BiAuO2 in P21/m
functional: r2SCAN with the gap of HSE06, with independent particles
k_film(633 nm): 0.00
Re(ñ) of the film at 633 nm: 2.74

Ba1 F4 Fe1 in Cmc21, No. 36
functional: r²SCAN
mean atomic volume: 15.1 Å3/atom
measured: volume = 15.33 Å³/atom (diffraction)

ordered Hf0.5Zr2.5Zn2 in P4/mmm, No. 123
functional: isotropic Eliashberg theory in r2SCAN
Tc (iso. Eliashberg, r2SCAN): 2.2 K

(112) Ga7 Pd1 Pr2 surface in P-4m2, No. 115
functional: PBEsol
work function: 4.00 eV

stannite Cu2ZnGeS4 in I-42m, No. 121
functional: HSE06
calculated VBM–CBM gap: 1.67 eV
measured: band gap = 2.25 eV (stannite, 300 K, direct)

(100) B1 Nb1 Ru1 surface in Pmma, No. 51
functional: r²SCAN
γ_surf: 3.00 J m⁻²

FeSn2 in I4/mcm, (112) surface
functional: r²SCAN
γ_surf: 0.82 J m⁻²

GaSbS4 in P2/m
functional: AMSET without the carriers' screening of phonons (r2SCAN's bands fitted to HSE06's, with spin-orbit coupling)
electron mobility at 900 K (AMSET): 16 cm2/V·s
AMSET power factor at 900 K and optimal electron doping: 9.1 μW/(cm K²)
thermoelectric power from AMSET for 10¹⁹ electrons/cm³ at 900 K: -385 uV/K
zT_max (n-type, 900 K, assumed κ_lat): 0.58
electron drift mobility along the second-best axis at T = 900 K from AMSET: 14 cm2/V·s
inverse electron lifetime due to polar phonons in the impurity-free crystal at 900 K: 217.4 per ps